Computed values

DFT-LDA predicts that Zr5B4 (zirconium boride) (R-3m, No. 166) (remark: doubtful: it includes the strain energy of another functional's geometry) has a ΔH_f of -0.41 eV/atom.
HSE06 hybrid DFT gives YScNb3C4 (yttrium scandium niobium carbide) (Cm, No. 8) (+2.4% biaxial strain in the (001) plane) an average volume per atom of 13.9 Å^3/atom.
HSE06 hybrid DFT gives Ba2CoNaN (barium cobalt sodium nitride) (P4/mmm, No. 123) a computed electronic band gap of 0.00 eV.
As measured, Sn3U (Pm-3m) has a density of 10 g/cm³ (X-ray diffraction) and a = 4.626 Å (Cu3Au type, 298 K, X-ray diffraction). DFT (PBEsol) predicts that L12 Sn3U (remark: not the ground state) has a crystallographic density D_x of 10.53 g/cc, a nearest-neighbor distance averaged over all atoms of 3.212 Å, a lattice parameter a of 4.542 Å and a ⟨d⟩ from the Sn site to its 12 NNs of 3.212 Å.
DFT (PBEsol) gives Ti2VAu (P42/mmc) an average DOS within approximately ±0.2 eV of the Fermi level of 0.792 states/eV per atom, a G_H of 92.37 GPa, a VRH-averaged elastic modulus E of 234.9 GPa, a stiffness matrix element C11 of 316.9 GPa, a stiffness matrix element C12 of 91.08 GPa and a stiffness matrix element C13 of 94.72 GPa.
M06-SX gives Zn2CrSe4 (zinc chromium selenide) (P-42m, No. 111) a magnetic moment per atom of 0.29 μ_B/atom.
In the lab, PbS (phase not stated) shows a band gap of 0.4 eV (298 K, depends on assumed effective masses, p-n junction measurements). HSE06 hybrid DFT predicts that PbS (lead sulfide) (Amm2, No. 38) has a computed electronic band gap of 0.36 eV.
r2SCAN meta-GGA predicts that Ti3FeCu intermetallic (Fmmm, No. 69) has a crystallographic density D_x of 5.839 g/cc, a nearest-neighbor distance averaged over all atoms of 2.398 Å, a lattice parameter a of 5.327 Å, a b of 8.198 Å, a unit-cell parameter c of 13.70 Å and a d_avg (Ti site to first-shell neighbours) of 2.794 Å.
r2SCAN meta-GGA gives FeIn2SnO6 (iron indium tin oxide) (R-3, No. 148) (no spin) a computed electronic band gap of 0.00 eV.
r2SCAN meta-GGA gives Mg2Hg2ZnTe5 (magnesium mercury zinc telluride) (I-4m2, No. 119) a ΔH_f of -0.59 eV/atom.
r2SCAN meta-GGA gives C6Si5Sn (R3, No. 146) an average volume per atom of 11.2 Å^3/atom.
LDA (VWN) predicts that UPtPb intermetallic (P-62m, No. 189) has a magnetic moment per atom of 0.89 μ_B/atom.
MACE-MPA-0 (machine-learned potential) gives HgSnN2 (I-42d) a ΔH_f of 0.56 eV/atom.
DFT (PBEsol) gives K2Ti4O9 (potassium titanium oxide) (C2/m, No. 12) (+2.4% uniaxial strain along [010]) a m_h* (harmonic average over directions) of 4.389 m₀, a strain energy per atom of 4.082 meV per atom and a uniaxial stress (+ tensile, − compressive) of 4.133 GPa.
HISS gives UPt2P2 (uranium platinum phosphide) (P4/nmm, No. 129) a computed electronic band gap of 0.00 eV.
rVV10 gives C26H18Se2 (P-1) (at 2 GPa) a lowest optical-branch frequency at the BZ center (negative for an imaginary mode) of 42.42 cm⁻¹.
r2SCAN meta-GGA gives Au2GeS2Se2Sr (P1, No. 1) an average volume per atom of 26.7 Å^3/atom.
GW (G0W0@r2SCAN) gives Zn2CdSnO4 (Imm2) a computed electronic band gap of 1.49 eV.
vdW-DF3-opt2 predicts that NbIr intermetallic (P4/mmm, No. 123) (-2.4% biaxial strain in the (100) plane) (remark: doubtful) has a strain energy per atom of 31.44 meV per atom.
When LaCrO3 (Pnma) is measured, the volume is 11.71 Å³/atom (diffraction). DFT (PBEsol) gives LaCrO3 (lanthanum chromium oxide) (Pnma, No. 62) (remark: not the ground state) an average volume per atom of 11.6 Å^3/atom.
r2SCAN meta-GGA predicts that CrN2 (P63/mmc) has a G_H of 243.8 GPa, a VRH-averaged elastic modulus E of 593.6 GPa, a stiffness matrix element C11 of 543.0 GPa, a stiffness matrix element C12 of 180.1 GPa and a stiffness matrix element C13 of 166.1 GPa.
PET-OMat-S (machine-learned potential) gives Ca2Fe2Ga2C (calcium iron gallium carbide) (C2/m, No. 12) a ΔH_f of -0.21 eV/atom.
TASK gives NaHgSe (sodium mercury selenide) (C2/m, No. 12) an electron effective mass of 0.37 m₀.
r2SCAN meta-GGA gives Al7As7InP (Cm, No. 8) (+3% biaxial strain in the (100) plane, other dimensions held) (remark: doubtful) an electron effective mass of 0.34 m₀.
GW (G0W0@r2SCAN) gives Pb6CdSe7 (lead cadmium selenide) (I4/mmm, No. 139) a computed electronic band gap of 0.93 eV.
MACE-MPA-0+D3(BJ) (machine-learned potential) gives C14H10Cl4FeO2S7 (P-1) (at 4 GPa) a lowest optical-branch frequency at the BZ center (negative for an imaginary mode) of 40.95 cm⁻¹.
In the lab, Au (Fm-3m) shows a volume of 16.96 Å³/atom (diffraction). HSE06 hybrid DFT predicts that Au (P6/mmm, No. 191) has an average volume per atom of 19.0 Å^3/atom.
QSGW gives GaO3Si (P-31m, No. 162) (+1.5% shear strain between [1-100] and [0001]) a computed minimum direct band gap of 7.507 eV.
rVV10 predicts that C7H6N4Te3 (P-1) (remark: doubtful: two programs disagree under rVV10) has a m_h* (harmonic average over directions) of 1.394 m₀.
rev-vdW-DF2 gives HfSnPtS6 (hafnium tin platinum sulfide) (P-31c, No. 163) a computed electronic band gap of 1.25 eV.
DFT-LDA predicts that H3Sb (Ama2, No. 40) has a computed minimum direct band gap of 3.203 eV.
r2SCAN meta-GGA gives As2Nb3P2Ta (C2, No. 5) (+3% biaxial strain in the (001) plane) a maximum first-shell bond length around phosphorus of 2.651 Å and an ε_⊥ (normal to the (001) plane) of -1.235 %.